First-principles data

- Zr3Mo2AlN6 (P3m1), -3% uniaxial deformation along [0001]: r2SCAN+SOC calculated band gap 0.00 eV
- MoTe2, sheet, +1% equibiaxial in-plane strain: DFT (PBE) calculated band gap 0.94 eV
- Fe2Co2Pt (R3m): r2SCAN meta-GGA calculated band gap 0.00 eV
- MgZrO3 (Pnma): DFT (PBE) calculated band gap 4.09 eV
- K2CaC2O6 (R-3m): LDA+U calculated band gap 4.33 eV
- NiAs2 (Fm-3m): r2SCAN meta-GGA calculated band gap 0.00 eV [lab value: NiAs2 (β, rammelsbergite, marcasite type, Pnnm): band gap = 0.05 eV (ceramic, thermal gap, approximate, from data at 400-500 K, resistivity vs temperature)]
- ScZnInO4 (R3m): PBEsol0 calculated band gap 4.08 eV
- SnReTe4 (P-6m2): r2SCAN+rVV10 calculated band gap 0.00 eV
- In5GaSbPAs4 (Pm): SCAN calculated band gap 0.00 eV
- Li2CuW2O8 (P-1), +3% uniaxial strain along [100]: r2SCAN meta-GGA calculated band gap 1.27 eV
- ScGaN2 (P3m1): GW (G₀W₀@PBE) calculated band gap 2.73 eV
- GaAl3N4 (Cm), Cm-ordered: r2SCAN meta-GGA calculated band gap 4.12 eV [lab value: GaAl3N4 (alloy, P63mc): band gap = 5.2 eV (film, doped, 295 K, photoluminescence)]